Computed values

crystal & space group & system & experiment & theory & remark & result \\
\hline
Bi2Te3-type indium(III) telluride & R$\bar{3}$m, rhombohedral & - & - & r2SCAN+D3(BJ) & - & electronic density of states near the Fermi level (within about 0.2 eV) 0.225 states/eV per atom; relative energy E$_{rel}$ (reference: F$\bar{4}$3m structure) -0.29 meV per atom \\
hexagonal Hf$_4$SnC$_3$ & P6$_3$/mmc, hexagonal & - & - & PET-OMAD-S (machine-learned potential) & without LO-TO splitting & highest optical phonon frequency at Γ 627 cm-1 \\
triclinic C$_5$H$_6$N$_2$O$_4$ & P$\bar{1}$, triclinic & at a pressure of 1.5 GPa & - & r2SCAN+D3(BJ) & doubtful & electron band mass 2.64 mₑ \\
rhombohedral MgZn$_6$S$_6$Se & R3m, rhombohedral & - & - & DFT (r2SCAN) & - & directionally averaged hole effective mass (harmonic mean) 0.470 mₑ \\
Au3VS3Te & R3m & - & - & DFT (r2SCAN) & - & elastic constant C$_{13}$ 26.62 GPa; elastic constant C$_{33}$ 40.69 GPa; elastic constant C$_{44}$ 18.40 GPa; Poisson's ratio from the Hill-averaged bulk and shear moduli 0.304; longitudinal sound velocity v$_l$ (polycrystalline) 2.830 km s⁻¹; transverse sound velocity v$_t$ of the polycrystalline aggregate 1.502 km s⁻¹ \\
tetragonal BaNiPdP$_4$ & I$\bar{4}$m2, tetragonal & uniaxially strained by -1.5% along [100] & - & DFT (PBEsol) & - & average volume per atom 18.2 Å^3/atom \\
LaPt4Al2 & I4/mmm & - & - & MACE-MPA-0 (machine-learned potential) & without LO-TO splitting & highest optical phonon frequency at Γ 332 cm-1 \\
orthorhombic Mg$_2$CdSe$_2$Te & Cmc2$_1$, orthorhombic & - & - & LMBJ & doubtful & directionally averaged hole effective mass (harmonic mean) 0.723 mₑ \\
rhombohedral Pb$_2$CaB$_6$O$_{12}$ & R$\bar{3}$, rhombohedral & - & - & MS-PBEl & - & directionally averaged hole effective mass (harmonic mean) 1.514 mₑ \\
hexagonal Y$_5$Ge$_3$ & P6$_3$/mcm, hexagonal & - & formation enthalpy = -719 kJ/mol (give or take 0.052, at 298 K) & SevenNet-0 (machine-learned potential) & - & formation enthalpy -0.85 eV per atom \\
tetragonal ZrAgZn$_6$ & P4/mmm, tetragonal & - & - & DFT (PBEsol) & - & electronic density of states near the Fermi level (within about 0.2 eV) 0.288 states/eV per atom \\
monoclinic RePd$_6$Au$_2$ & C2/m, monoclinic & (010) biaxial strain, ε = +0.5% & - & DFT (r2SCAN) & - & electronic density of states near the Fermi level (within about 0.2 eV) 1.098 states/eV per atom; strain energy 0.456 meV per atom; mean in-plane normal stress in the tension-positive convention 0.871 GPa \\
Cu2HgGeS3Se & Cm & - & - & DFT (r2SCAN) & doubtful: the gap is so narrow that the bands may be inverted & electron band mass 0.06 mₑ \\
tetragonal Ba$_2$RuPbS$_6$ & P4/mmm, tetragonal & at a pressure of 1 GPa & - & MACE-MPA-0 (machine-learned potential) & - & average volume per atom 25.4 Å^3/atom \\
BaAl2V2O8 & P-3 & on the lattice of BaAl2Zr2O8 & - & SCAN & - & magnetic moment 0.15 μB per atom \\
fcc tungsten & - & - & - & DFT (r2SCAN) & doubtful: the cell is unstable against strain in DFT & elastic constant C$_{11}$ 7.73 GPa; elastic constant C$_{12}$ 445.7 GPa; elastic constant C$_{44}$ -210.6 GPa \\